DFT results

Q: What does LDA give for Ba2Sr4N3H3 in C2/m (+0.5% biaxial strain in the (010) plane)?
A: The calculated band gap is 1.7 eV.

Task: estimate the LDA result for MgLiCuSiSTe3 in P1.
Answer: formation energy -0.5 eV per atom

Task: estimate the rVV10 result for NbHf2Te3SSe2 in Cm.
Answer: bulk modulus 33 GPa

Q: What does r²SCAN give for ZrPdSi in Pnma (+1.5% biaxial strain in the (001) plane)?
A: The lattice constant a is 6.734 Å, the lattice constant b is 3.958 Å, the lattice constant c is 7.535 Å, the density is 7.464 g/cm³, the mean distance to the nearest neighbour is 2.595 Å and the shortest distance from Zr to its first shell of neighbours is 2.792 Å.
When ZrPdSi (Pnma) is measured, a = 6.59, b = 3.89, c = 7.57 Å (quoted from experiment, on the paper's own axes).